monoclinic Ba₂BiNbO₆ (C2/m, #12), (010) slab, thickness t = 9.0 Å
functional: HISS
calculated band gap: 1.96 eV
measured: Ba2BiNbO6 (double perovskite, R-3): band gap = 2.8 eV (film, 300 K, UV-vis-NIR absorption)

cubic Ag₂CuMg (Fm3̄m, #225), (110) slab, thickness t = 6.7 Å
functional: MACE-MPA-0 (machine-learned potential)
surface energy: 0.82 J/m2

rhombohedral Br₃RhTe₆ (R3̄c, #167), S_Br, 1/12 substitution
functional: HSEsol
calculated widest gap near the Fermi level: 1.321 eV
net spin moment of the cell: 1 μB
largest spin moment on one atom: 0.129 μB

Hg3PbTe4 (Pm-3m)
functional: PET-OMat-S (machine-learned potential)
shear modulus (Hill average): 14.19 GPa
Young's modulus (Hill average): 38.23 GPa
highest zone-centre vibration of the computed cell: 96.46 cm⁻¹
Poisson's ratio (Hill average): 0.347
longitudinal speed of sound in a polycrystal: 2.614 km/s
transverse speed of sound in a polycrystal: 1.265 km/s

orthorhombic ordered AlP₀.₅As₀.₅ (Pca2₁, #29), V_Al× (next to 3 As and 1 P), 32-atom simulation cell
functional: r²SCAN
calculated widest gap near the Fermi level: 0.862 eV
calculated gap between filled and empty levels: 0.000 eV

orthorhombic Hf₅Ru₆Ta (Immm, #71), (001) slab, thickness t = 20.3 Å
functional: SG4
work function: 4.19 eV

BaPt2CuGa4 (R-3m), (10-10) surface, 4.9 Å film
functional: rev-vdW-DF2
work function: 4.04 eV

ZrSiO4 (I41/amd), Mg substituting for Si, 1 in 6
functional: SevenNet-0 (machine-learned potential)
substitution energy: 6.52 eV